With hybrid DFT (HSE06), we obtain for RbTlIn2Se2 (rubidium thallium indium selenide) (#2) a formation energy of -0.66 eV per atom.
Calculations on BaMgCu2 (R3m) with SevenNet-l3i5 (machine-learned potential) yield an elastic constant C44 of 9.83 GPa, a Poisson's ratio (Hill average) of 0.328, a longitudinal speed of sound in a polycrystal of 3.419 km/s, a transverse speed of sound in a polycrystal of 1.729 km/s and an elastic Debye temperature of 196.9 K.
Calculations on Hf2GeN (#194) with hybrid DFT (HSE06) (remark: without LO-TO splitting) yield a highest zone-center phonon frequency of 543 cm⁻¹.
With DFT (r2SCAN), we obtain for the Ta-Pt-Ni compound TaPt2Ni (#119) a resistivity at 300 K of 11.7 μΩ cm.
Calculations on SrMg2Ti2O7 (strontium magnesium titanium oxide) (#44) with DFT-PBEsol (remark: without LO-TO splitting) yield a highest zone-center phonon frequency of 774 cm⁻¹.
When unstrained Ga2O3 (C2/m) is measured, the volume is 10.44 Å³/atom (273 K, diffraction). Calculations on Rh2O3(II)-type Ga2O3 (biaxial ε∥ = +2%, (100) plane) with PET-OMat-S+D3(BJ) (machine-learned potential) yield a volume of 9.9 Å³ per atom.
Calculations on spinel Sc2CdSe4 with DFT-PBEsol yield a calculated band gap of 0.35 eV.
Calculations on CdCaTe2 (cadmium calcium telluride) (#123) with DFT (LDA) yield an elastic constant C13 of 24.65 GPa, an elastic constant C33 of 103.3 GPa, an elastic constant C44 of 13.48 GPa, a Poisson's ratio (Hill average) of 0.306, a longitudinal speed of sound in a polycrystal of 3.722 km/s and a transverse speed of sound in a polycrystal of 1.970 km/s.
Experimentally, CdSiP2 (chalcopyrite, I-42d) at ambient pressure has a smallest direct gap of 2.65 eV (293 K, thermoreflectance). Calculations on CdSiP2 (I-42d) (at 2 GPa) with DFT-PBEsol yield a calculated smallest direct gap of 1.186 eV.
With PET-MAD-S 1.6 (machine-learned potential), we obtain for In6SbAs5 (#8) a volume of 29.9 Å³ per atom.
Calculations on PbSnAs2 (lead tin arsenide) (#122) with DFT-PBEsol yield a volume of 28.3 Å³ per atom.
Calculations on Ga2SbTe3Se (#8) with DFT (LDA) yield a calculated band gap of 0.00 eV.
Calculations on Cd3Hg2Zn3S8 (cadmium mercury zinc sulfide) (#156) with DFT-PBEsol yield a lowest optical phonon at the zone centre (negative if imaginary) of 17.79 cm⁻¹.
When unstrained ZnCN2 (I-42d) is measured, the volume is 13.16 Å³/atom (293 K, diffraction). With mBEEF, we obtain for ZnCN2 (#166) (biaxial ε∥ = -1.6%, (11-20) plane) a volume of 10.8 Å³ per atom.
With PBEsol+SOC, we obtain for the Fe-Mn-Ni compound FeMnNi (#107) (remark: doubtful) a density of states within about 0.2 eV of the Fermi level of 1.222 states/eV per atom, a largest spin moment on one atom of 1.699 μB and a largest orbital moment on one atom, in size of 0.043 μB.
Calculations on La5YSnSiC2 (#71) with hybrid DFT (HSE06) yield a bulk modulus of 71 GPa.